LuYTi2O6 [P4/mmm] by SevenNet-0 (machine-learned potential) -> formation energy -2.9 eV/atom
Sb$_4$OSe$_4$Te [Cm], (100) in-plane biaxial strain of -0.5% by SevenNet-0+D3(BJ) (machine-learned potential) -> V/N 27 A^3/atom
B3N2P [Imm2] by GFN1-xTB (tight binding) (remark: without LO-TO splitting) -> highest-frequency Γ mode without LO–TO splitting 982 cm⁻¹
alpha-Ti$_3$C$_2$Si by DFT (PBE) -> lattice constant a 3.073 angstrom, c-axis length 17.73 angstrom, ρ 4.482 g cm⁻³, mean distance to the closest neighbouring atom 2.210 angstrom; vs expt.: a = 3.066 Å (powder, X-ray diffraction), density 4.52 g/cm³ (theoretical (X-ray) density)
Ga3BAs4 [R3m] by SevenNet-l3i5 (machine-learned potential) -> V/N 21 A^3/atom
NaCl-type barium sulfide by DFT (PBEsol) -> V/N 32 A^3/atom; vs expt.: volume 32.58 Å³/atom (diffraction)
Sc$_2$TlBi$_3$ [P-6m2] by BLYP -> DOS within ~0.2 eV of E$_F$ 0.710 states/eV per atom
Hf$_3$ZrTi$_2$N$_6$ [P-1] by r2SCAN meta-GGA -> largest N–ligand distance in the first coordination shell 2.266 angstrom
AuInAsCl [P3m1] by PBE+D3(BJ) -> DOS within ~0.2 eV of E$_F$ 0.446 states/eV per atom, Fermi-surface average of v$_F$ 4.023 10⁵ m/s
TaCr$_5$N$_6$ [C2/m] by DFT (PBE) -> V/N 9 A^3/atom
ordered CuIn$_{0.5}$Al$_{0.5}$S$_2$ [I-4], cell parameters taken from Cu$_2$InAlSe$_4$ by revPBE -> calculated VBM–CBM gap 0.3 eV
Y6ScInN8 [P2/m] by DFT (PBE) -> shortest N–neighbor distance in the first coordination shell 2.339 angstrom, largest N–ligand distance in the first coordination shell 2.457 angstrom